Calculated properties

According to DFT-PBEsol, β-elemental tin [I41/amd, #141] has a mean atomic volume of 26.8 A^3/atom. As measured, it has a volume of 27.06 Å³/atom (298 K, diffraction).
At the DFT-PBE level, the (1 1 0) facet of monoclinic MgV2O6 (magnesium metavanadate) [C2/m, #12] (6.5 Å thin film) shows a theoretical smallest valence-to-conduction band gap at the same k-point of 2.557 eV.
According to DFT-PBE, the (0001) facet of trigonal Ga3Pt2 [P-3m1, #164] (5.2 Å thin film) (remark: doubtful: it includes the strain energy of another functional's geometry) has a surface energy of 0.98 J m-2.
At the SCAN level, the (0 0 1) facet of anatase-type zirconium oxide (10.7 Å thin film) (remark: doubtful: it includes the strain energy of another functional's geometry) shows a surface energy of 1.30 J m-2. Experimentally, ZrO2 (monoclinic, P21/c) has a mean surface energy of 3.4 J/m² (surface enthalpy, anhydrous surface, averaged over facets, calorimetry on nanoparticles).
At the DFT-r2SCAN level, a nitrogen substitutional on oxygen (next to 1 Hf and 1 Ti) in trigonal GeHfO8Ti2 [P3, #143] (12.5% N-doped) (remark: doubtful) shows a largest single-site spin moment (m_max) of 0.589 μB.
According to DFT-PBE, a neutral vacant phosphorus site in orthorhombic Au2P2Pb [Cmcm, #63] (30 atoms per supercell) has a mean radial shift ⟨Δr⟩ of the defect's first neighbours (negative if inward) of 0.076 angstrom and a maximum displacement of a host atom from its unrelaxed position of 1.953 angstrom.
At the RPBE level, a neutral vacant lead site in tetragonal PbS2 (lead disulfide) [I4/mcm, #140] (S-rich case, periodic cell with 24 atoms) (remark: doubtful: it includes the strain energy of another functional's geometry) shows a formation enthalpy of 0.47 eV.
At the DFT-r2SCAN level, a neutral vacant gallium site in cubic GaLi [Fd-3m, #227] (Li-rich case, periodic cell with 32 atoms) (remark: doubtful) shows a formation enthalpy of 0.03 eV.
At the DFT-PBEsol level, the (1 1 0) facet of zinc-blende Si0.5Ge0.5 [F-43m, #216] (H-terminated 15.7 Å slab) shows an EA of 3.63 eV.
According to DFT (LDA), the (0 0 1) facet of rutile (titanium(IV) oxide) (11.7 Å thin film) has an EA of 4.10 eV. Experimentally, TiO2 (rutile, P42/mnm) has an electron affinity of 4 eV.
At the DFT-r2SCAN level, the (11-20) surface of K2PtC2 [P-3m1] (10.4 Å film) shows an EA of 1.47 eV.
At the vdW-DF-cx level, a neutral sulfur antisite on the tungsten site in trigonal S4TaW [P-3m1, #164] (36 atoms per supercell) (remark: doubtful) shows a DOS within ~0.4 eV of EF of 0.421 states/eV per atom.
According to HSE06@PBE, a sheet of InGaSe2 (remark: doubtful) has an ionization potential (IP) of 5.65 eV.
According to r2SCAN+D3(BJ), the (1 1 0) facet of B1 magnesium monosulfide (7.3 Å thin film) has an ionization potential (IP) of 5.43 eV.
According to DFT-PBEsol, orthorhombic ordered Na2Zn0.5Cd0.5S2 [I222, #23] has a me* of 0.24 m0.
According to BLYP, Cd substituting for Pb in antiperovskite Ca3PbO [Pm-3m] (1 in 8) (remark: doubtful) has a net spin magnetisation per cell of 0.000 μB.